When ordered CdS0.5Se0.5 [P-4m2, no. 115] is calculated with Stillinger-Weber (force field), the cell volume per atom is 26 Å3/atom.

When ordered In0.5Ga0.25Al0.25P [Pmm2, no. 25] is calculated with PET-MAD-S 1.6+D3(BJ) (machine-learned potential), the cell volume per atom is 23 Å3/atom.

We ran DFT-r2SCAN on rock-salt ScSb and found that its cell volume per atom is 26 Å3/atom. In experiments on ScSb (Fm-3m), the volume is 25.14 Å³/atom (diffraction).

We ran PET-MAD-S 1.6 (machine-learned potential) on CdSnSeTe [P4/mmm, no. 123] and found that its cell volume per atom is 28 Å3/atom.